First-principles data

tetragonal Pd3 W1 (I4/mmm) by r2SCAN -> mean atomic volume 14.8 Å3/atom
orthorhombic As2 K2 Pd1 (Cmcm) by r2SCAN+rVV10 -> mean atomic volume 27.4 Å3/atom
KBa5(BO3)3Te (I4/mcm), interstitial H by the study of a defect (r2SCAN, against HSE06's band edges) -> formation energy of the defect with the Fermi level at mid-gap, under growth conditions that favour it 0.95 eV
cubic C4 Hf3 U1 (Pm-3m) by PBEsol -> ΔH_f -0.72 eV atom⁻¹
trigonal Mg1 O9 Ti1 V4 (P-3) by HSE06 -> calculated smallest direct gap 1.92 eV, density 4.62 g/cm3, energy relative to competing phases 36 meV per atom
monoclinic Bi2 C2 Ge2 Na2 O13 Rb2 (C2) by r2SCAN -> mean atomic volume 14.8 Å3/atom
NaCa3SiS3 (I-43m) by HSE06 -> calculated smallest direct gap 2.60 eV
TcPt4 (I4/m) by r2SCAN -> ΔH_f -0.13 eV atom⁻¹
orthorhombic Cd1 Se2 (Pnnm) by r2SCAN+rVV10 -> density 5.96 g/cm3, energy relative to competing phases 60 meV per atom, cohesive energy (E_coh) 2.66 eV atom⁻¹
monoclinic B4 Ba2 Se13 (P2_1/c) by HSE06 -> mean atomic volume 25.7 Å3/atom [experiment: volume 24.36 Å³/atom (diffraction)]
hexagonal Se4 Ta3 (P6_3/m) by r2SCAN -> net magnetic moment μ 0.00 Bohr magnetons per atom
La2Mg17O20 (Cmcm) by r2SCAN+U -> net magnetic moment μ 0.00 Bohr magnetons per atom
triclinic C8 Mo15 Y1 (P1) by r2SCAN -> density 8.79 g/cm3, energy relative to competing phases 55 meV per atom, cohesive energy (E_coh) 6.35 eV atom⁻¹, N(E_F) 0.50 per eV per atom
orthorhombic C1 Lu1 Os2 Si1 (Cmcm) by r2SCAN -> density 13.35 g/cm3, energy relative to competing phases -8 meV per atom, cohesive energy (E_coh) 7.11 eV atom⁻¹, N(E_F) 0.39 per eV per atom
cubic Na4 O8 Zr3 (P4_132) by r2SCAN -> calculated energy gap 5.19 eV
tetragonal Cu2 Li1 S4 Ta1 (P-42m), (100) surface plane, against: water by r2SCAN+rVV10 -> ionisation potential from a semi-local functional 4.90 eV, χ (semilocal DFT) 2.87 eV
tetragonal O2 P6 Sr11 (P-4m2) by r2SCAN -> density 3.67 g/cm3, cohesive energy (E_coh) 4.00 eV atom⁻¹
monoclinic Nb1 O6 V2 (P2_1), (100) surface plane by r2SCAN -> surface energy per unit area 1.04 J/m²
Ba2TaSbO6 (R3), (0001) surface by r2SCAN -> surface energy per unit area 0.32 J/m²
triclinic Br2 Si1 Te7 Y8 (P-1) by RPBE (remark: −0.35 eV on another face) -> ΔE_H (RPBE) -0.61 eV
orthorhombic As1 H4 Si2 (Fddd) by DD-RSH-CAM with spin-orbit coupling -> calculated energy gap 7.18 eV
BiSbF7 (P1) by HSE06 -> calculated energy gap 4.74 eV
tetragonal Ga1 Te2 Tl1 (I4/mcm), (110) surface plane by r2SCAN+rVV10 -> surface energy per unit area 0.31 J/m²
monoclinic Al1 Pt5 Zr1 (C2/m), (20-1) surface plane by r2SCAN -> E_vac − E_F 4.72 eV
Nb2Mo2O11 (Imm2) by DD-r2SCANH with spin-orbit coupling -> lowest direct band-to-band transition energy minus band gap in DD-r2SCANH 0.83 eV
tetragonal Al2 Cs1 K1 Si2 (P4mm) by r2SCAN -> bulk modulus K 15 GPa
tetragonal Al4 Li2 Ta1 Ti1 (P4/mmm) by PBEsol -> mean atomic volume 15.2 Å3/atom
rhombohedral Al2 As1 Sb1 (R3m) by G₀W₀@r2SCAN (with r2SCAN's spin-orbit coupling added) -> calculated E_g^dir (G0W0+SOC) 1.29 eV, calculated offset of the smallest direct gap above the band gap in G0W0 with SOC 0.00 eV
orthorhombic Co1 Ga1 Y1 (Pnma), (101) surface plane by RPBE -> adsorption energy of intact N2 (RPBE) -1.09 eV
orthorhombic Ni1 O3 Te1 (Pnma) by HSE06 -> ΔH_f -1.14 eV atom⁻¹
orthorhombic Fe4 O11 Sr4 (Cmmm) by r2SCAN+U -> shear modulus G 83 GPa, elastic modulus 210 GPa
monoclinic Ba1 Ca1 Li3 N4 P1 (P2_1) by r2SCAN -> net magnetic moment μ 0.00 Bohr magnetons per atom